We ran DFT (PBEsol) on Ge1 N2 O1 Si1 (space group P21) (biaxially strained by +1.5% in the (100) plane) (remark: doubtful) and found that its directionally averaged hole effective mass (harmonic mean) is 6.293 m0.
When N2 V1 Zr1 (space group P4/mmm) is calculated with MACE-MPA-0 (machine-learned potential), the lowest zone-center optical phonon frequency (negative if imaginary) is 99.22 cm⁻¹.
When GdRu2 (space group Fd-3m) is calculated with DFT (PBEsol) (remark: not the ground state; doubtful: the average over energy may be far from the value at the Fermi level itself, and can even change the other way), the electronic density of states near the Fermi level (within about 0.2 eV) is 1.204 states/eV per atom.
When Ca2 O6 Re1 Ti1 (space group Fm-3m) is calculated with DFT (PBE), the atomic volume is 12.0 Å³/atom.
We ran DFT (PBE) on C3 Ge5 Si2 (space group R3m) ([0001], [11-20] shear strain component = +1.2%) and found that its electronic density of states near the Fermi level (within about 0.2 eV) is 0.185 states/eV per atom, its E_strained − E_unstrained is 0.355 meV/atom and its shear stress τ is 0.538 GPa.
Measurements on ZrN (Fm-3m) find a formation enthalpy of -87 kcal/mol, or -1.89 eV/atom (298 K). When cubic zirconium mononitride is calculated with BLYP, the formation energy per atom is -1.70 eV atom⁻¹.
In experiments on CoPt (P4/mmm) at ambient pressure, the ordered moment is 1.7 μB (powder, for Co, neutron diffraction). When Bh CoPt (space group P-6m2) (at 4 GPa) is calculated with vdW-DF-C09, the electronic density of states near the Fermi level (within about 0.2 eV) is 0.981 states/eV per atom, the ⟨v_F⟩ is 3.670 10⁵ m/s, the spin polarization near the Fermi level is -64.05 % and the highest spin moment of any atom is 1.835 Bohr magnetons.
We ran RPBE on tetragonal PTO (biaxially strained by +2% in the (001) plane) and found that its calculated energy gap is 1.77 eV.
We ran PW91 on MgZnSn2H6 (space group Amm2) (remark: doubtful: it includes the strain energy of another functional's geometry) and found that its formation energy per atom is 0.25 eV atom⁻¹.
When S3 Se5 Zr4 (space group P3m1) is calculated with r2SCAN+rVV10 (remark: doubtful), the electronic density of states near the Fermi level (within about 0.4 eV) is 0.182 states/eV per atom.
When HgZnSTe (space group P3m1) (at 6 GPa) is calculated with Stillinger-Weber (force field), the atomic volume is 24.3 Å³/atom.
When Al1 As2 Ca1 Li1 (space group Pmmm) (in the unit cell of LiCaAlP2) is calculated with DFT (PBE), the calculated energy gap is 0.00 eV.
We ran r2SCAN+SOC on C2 Nb1 Y1 (space group R-3m) and found that its formation energy per atom is -0.62 eV atom⁻¹.
When Al1 Ga1 Mg1 Se4 (space group I-4) (pressure: 4 GPa) is calculated with r2SCAN+D4, the total (electronic + ionic) dielectric constant is 8.0.
We ran BLYP on Mo1 N2 Nb1 (space group P4/mmm) (remark: doubtful) and found that its ⟨v_F⟩ is 5.323 10⁵ m/s.
When Al4 As3 P1 (space group Pmm2) is calculated with SCAN (remark: doubtful: it includes the strain energy of another functional's geometry), the configurational energy (I-42m ordering taken as zero) is 0.612 meV/atom.
When Co1 Ir1 Mo1 Ni1 (space group Pmmm) is calculated with TPSS, the formation energy per atom is -0.07 eV atom⁻¹.
We ran DFT (PBEsol) on Ba1 Cu1 O4 Zr1 (space group I4mm) (pressure: 8 GPa) and found that its a-axis lattice constant is 3.748 Å, its lattice parameter c is 12.61 Å, its D_calc is 6.677 g/cm^3 and its mean NN distance is 2.062 Å.
We ran MACE-MPA-0 (machine-learned potential) on Cd1 Te2 Zn1 (space group Pmn21) (biaxially strained by +1% in the (001) plane) and found that its E_strained − E_unstrained is 1.639 meV/atom and its mean in-plane stress σ_∥ (positive = tensile) is 0.781 GPa.
When Au1 Cu3 O1 S1 (space group R3m) (in the unit cell of AgCu3OS) is calculated with DFT (PBE), the C44 is 16.90 GPa, the VRH Poisson's ratio is 0.399, the isotropic aggregate V_P is 3.220 km/s, the transverse wave speed c_T in a polycrystalline solid is 1.319 km/s and the Debye temperature (elastic) is 172.2 K.
When In4AlGa3P6As2 (space group Pm) (-2.4% biaxial strain in the (001) plane, other dimensions held) is calculated with HSE06@PBE, the calculated minimum direct band gap is 0.992 eV.
We ran DFT-LDA on C8 Ta3 Ti4 V1 (space group C2/m) (uniaxial strain ∥ [001]: +2.4%, transverse dimensions constant) (remark: doubtful: the average over energy may be far from the value at the Fermi level itself, and can even change the other way) and found that its electronic density of states near the Fermi level (within about 0.4 eV) is 0.357 states/eV per atom.
We ran DFT (r2SCAN) on Hf1 Mg2 O6 Zr1 (space group P4/mmm) (remark: doubtful: it includes the strain energy of another functional's geometry) and found that its formation energy per atom is -2.83 eV atom⁻¹.
Experimentally, SnO2 (P42/mnm) has a volume of 11.92 Å³/atom (diffraction). We ran DFT (PBEsol) on SnO2 (space group P6222) and found that its atomic volume is 22.6 Å³/atom.